Crystal	Symmetry	Case	Functional	Remark	Result	experimental value
InGa2Al3As6	P3m1	-	DFT-LDA	-	theoretical minimum vertical band gap 0.542 eV	-
Cd2Zn3Te5	I-4m2	-	r2SCAN0	-	theoretical minimum vertical band gap 2.746 eV	Cd0.4Zn0.6Te (alloy, zinc blende, F-43m): optical gap 1.7 eV (film, direct; thermally evaporated, annealed at 400 C in Ar, UV-VIS-NIR spectroscopy)
In2AlAsSb2	I-4m2	biaxial ε∥ = +4.5%, (001) plane	DFT (r2SCAN)	doubtful: the gap is so narrow that the bands may be crossed or inverted	theoretical minimum vertical band gap 0.074 eV	-
Sc3InN4	Pmmm	biaxial ε∥ = +2.4%, (010) plane	optB88-vdW	-	theoretical minimum vertical band gap 0.681 eV	-
Be2ZnCdTe4	Pm	-	r2SCAN+D3(BJ)-ATM	-	theoretical minimum vertical band gap 2.074 eV	-
kesterite Cu2ZnGeS4	I-4	+3% biaxial strain in the (100) plane	hybrid DFT (HSE06)	-	theoretical minimum vertical band gap 1.850 eV; E(ε) − E(0) 9.989 meV per atom; average in-plane stress (σxx + σyy)/2 (tensile > 0) 2.746 GPa	unstrained Cu2ZnGeS4 (I-4): band gap 2.25 eV (single crystal, spectroscopic ellipsometry at room temperature)
InGa3P4	R3m	-	hybrid DFT (HSE06)	-	theoretical minimum vertical band gap 1.928 eV	-
AgBC4N4	P-43m	-	DFT (PBEsol)	-	theoretical minimum vertical band gap 4.260 eV	-
Mg2STe	P3m1	at 4 GPa	PBE0	-	theoretical minimum vertical band gap 3.167 eV	-
LiSn2Cl5	P1	-	hybrid DFT (HSE06)	-	theoretical minimum vertical band gap 3.941 eV; hole effective mass (harmonic mean over directions) 1.351 m_0; modulus of rigidity (Hill average) 3.81 GPa; VRH-averaged elastic modulus E 9.24 GPa; Poisson's ratio (Hill) 0.211; polycrystalline longitudinal sound velocity 1.885 km/s	-
InAlP2	I-42d	biaxial ε∥ = -1.5%, (001) plane	HISS+SOC	-	theoretical minimum vertical band gap 2.659 eV; E(ε) − E(0) 4.133 meV per atom; average in-plane stress (σxx + σyy)/2 (tensile > 0) -1.988 GPa	Al0.5In0.5P (alloy, F-43m): smallest direct gap 2.61 eV (film, 6e+17 carriers per cm³, p-type cladding layer in laser structure, photoreflectance)
Zn2SnGeO6	R3	-	evGW0@r2SCAN	-	theoretical minimum vertical band gap 4.420 eV	-
ZrSnPtS6	P3m1	+1.5% shear strain between [11-20] and [1-100]	mBEEF	-	theoretical minimum vertical band gap 1.567 eV	-
Sc6TeS12	R-3	-	hybrid DFT (HSE06)	-	theoretical minimum vertical band gap 0.536 eV	-
Li2GaBS4	I-4	-	DD-RSH-CAM	-	theoretical minimum vertical band gap 4.688 eV	-
SrPb2O2I2	C2/m	biaxially strained by +3% in the (001) plane, cell otherwise fixed	hybrid DFT (HSE06)	-	theoretical minimum vertical band gap 3.479 eV	-
B2AsSb	P-4m2	+4.5% shear, axes [100] and [001]	evGW0@PBEsol	-	theoretical minimum vertical band gap 1.317 eV	-
InGa2Sb3	I-4m2	-	r2SCANh	-	theoretical minimum vertical band gap 0.525 eV	-
InBPSb	R3m	-1.5% uniaxial strain along [0001]	LDA+SOC	-	theoretical minimum vertical band gap 0.419 eV	-
In4GaP5	R3m	on the lattice of In4GaAs5	GW (G₀W₀@r2SCAN)	-	theoretical minimum vertical band gap 0.700 eV	unstrained Ga0.2In0.8P (alloy, F-43m): band gap 1.54 eV (single crystal, 300 K, direct, absorption)
SnCd2Hg2Se5	I-4m2	-	hybrid DFT (HSE06)	-	theoretical minimum vertical band gap 0.706 eV	-
GaAl2P2As	Imm2	-	HSEsol	-	theoretical minimum vertical band gap 2.296 eV	-
Mg2CdZn2Te5	Imm2	-	DD-r2SCANH	-	theoretical minimum vertical band gap 2.712 eV	-
FrK3Br4	Cmmm	lattice parameters set to FrRb3Br4 values	hybrid DFT (HSE06)	-	theoretical minimum vertical band gap 4.995 eV	-
CaIn2SnO6	R3	biaxial ε∥ = +0.75%, (10-10) plane	HISS	-	theoretical minimum vertical band gap 4.284 eV	-
SrYNO	P4/mmm	lattice parameters set to CaYNO values	HSE12s	-	theoretical minimum vertical band gap 1.255 eV	-
Pb3ZnSTe3	R3m	-	PBE0	doubtful: this method may have relaxed the cell to another structure than the given one	theoretical minimum vertical band gap 1.698 eV	-
AgGa3As2Se2	P-4m2	-	PBEsol0	-	theoretical minimum vertical band gap 1.607 eV	-
Zn5Se4Te	I-4m2	biaxial ε∥ = +1%, (100) plane	hybrid DFT (HSE06)	-	theoretical minimum vertical band gap 1.863 eV; E(ε) − E(0) 1.699 meV per atom; average in-plane stress (σxx + σyy)/2 (tensile > 0) 1.112 GPa	-
InAl3Sb2As2	Cm	biaxial ε∥ = +1.6%, (010) plane	r2SCANh	-	theoretical minimum vertical band gap 0.593 eV	-
Rb2CsRhF6	Fm-3m	-	hybrid DFT (HSE06)	-	theoretical minimum vertical band gap 4.818 eV	-
GaAl3SbAs3	R3m	-1.2% uniaxial strain along [1-100]	M08-HX	-	theoretical minimum vertical band gap 3.729 eV	-